First-principles data

According to r²SCAN, MgTlF3 in Pm-3m has a calculated direct band gap of 4.705 eV. According to HSE, SnAg₂CaSe₄ in #82 has a calculated direct band gap of 1.595 eV. At the r²SCAN0 level, 2H-MoTe2 in P63/mmc (-1.5% uniaxial strain along [1-100], other dimensions held) shows a calculated direct band gap of 2.253 eV. Experiment gives unstrained MoTe2 (P63/mmc) a smallest direct gap of 1.03 eV (room-temperature photoluminescence). According to DD-r²SCANH, Bi2O2S in P-3m1 (+1% biaxial strain in the (0001) plane) has a calculated direct band gap of 2.778 eV. According to evGW0@r²SCAN, Mg2SSe in R-3m (+1% biaxial strain in the (0001) plane, other dimensions held) has a calculated direct band gap of 4.406 eV. At the TASK level, Al₃InAsSb₃ in #8 shows a calculated direct band gap of 1.530 eV. At the GW (G₀W₀@r²SCAN) level, ordered Ti₀.₅Zr₀.₅O₂ in #26 shows a calculated direct band gap of 5.257 eV. As measured, Ti0.5Zr0.5O2 (alloy, Pbcn) has a band gap of 3.65 eV (diffuse reflectance at room temperature). According to HSE, InAl2BN4 in P-42m (at 10 GPa) has a calculated direct band gap of 3.580 eV. At the GW (G₀W₀@r²SCAN) level, BaGeP2 in I-42d shows a calculated direct band gap of 1.462 eV. According to HSE, Ag₂BaTe₂ in #164 has a calculated direct band gap of 1.764 eV and an orientationally averaged effective hole mass (harmonic average) of 0.257 m_0. At the QSGW level, 1T-HfS₂ (uniaxial strain ε = +1% along [11̄00]) shows a calculated direct band gap of 3.210 eV. At the DD-RSH-CAM level, AlInY₂N₄ in #156 shows a calculated direct band gap of 2.201 eV. According to HSE, ZnSrB₂O₅ in #5 has a calculated direct band gap of 6.053 eV. At the r²SCAN+SOC level, ordered Si₀.₄₃₇₅Ge₀.₅₆₂₅ in #156 (under uniaxial strain of +2.4% in the [0001] direction, other dimensions fixed) shows a calculated direct band gap of 0.580 eV. According to GGA-PBEsol, Zn₄MgSeTe₄ in #44 (under uniaxial strain of +2.4% in the [001] direction, other dimensions fixed) has a calculated direct band gap of 1.119 eV. According to HSE, Mg2Zn3STe4 in R3m (+0.5% biaxial strain in the (11-20) plane) has a calculated direct band gap of 2.070 eV. At the DD-r²SCANH level, Rh2O3(II)-type Ga₂O₃ (uniaxial strain ε = +1% along [001]) shows a calculated direct band gap of 5.530 eV. Experimentally, unstrained Ga2O3 (β, C2/m) has a smallest direct gap of 4.9 eV (ARPES). At the DD-RSH-CAM level, C₂HgN₂S₂ in #12 shows a calculated direct band gap of 4.901 eV. According to HSE, CdBa₂TeO₆ in #148 has a calculated direct band gap of 2.917 eV. As measured, CdBa2TeO6 (I4/m) has a band gap of 3.3 eV (powder, diffuse reflectance). According to GGA-PBEsol, Ca₂RbCl₅ in #71 (P = 6 GPa) has a calculated direct band gap of 4.391 eV. According to HSE, Sn2PbSiO8 in Cmm2 has a calculated direct band gap of 2.134 eV. According to M06, Na₂GeMoN₄ in #82 has a calculated direct band gap of 3.970 eV. According to r²SCAN, AlBN₂ in #26 has a calculated direct band gap of 5.242 eV. At the HSE level, AgSeO₃ in #11 shows a calculated direct band gap of 2.093 eV. According to GGA-PBEsol, Cu2ZnCl4 in P-42m has a calculated direct band gap of 1.308 eV. According to HSEsol, Sr₆STeSe₄ in #12 (fixed Ba₆STeSe₄ cell) has a calculated direct band gap of 2.894 eV. According to PBE0+SOC, Mg2Zn2S3Te in Amm2 (-1.2% uniaxial strain along [010]) has a calculated direct band gap of 2.594 eV, a strain energy of 0.732 meV per atom and an applied uniaxial stress (σ > 0 for tension) of -0.832 GPa. According to r²SCAN0, Ga₃BP₄ in #115 has a calculated direct band gap of 2.211 eV. According to GGA-PBEsol, GaCd₂AgTe₄ in #31 has a calculated direct band gap of 0.517 eV. At the HSE level, GaAlN2 in R-3m shows a calculated direct band gap of 3.975 eV. At the r²SCAN+D3(BJ) level, VNO₂F₆ in #65 (P = 2 GPa) shows a calculated direct band gap of 3.550 eV. At the HSE level, K₂TeO₄ in #139 (remark: doubtful: two programs disagree under PBEsol) shows a calculated direct band gap of 3.846 eV.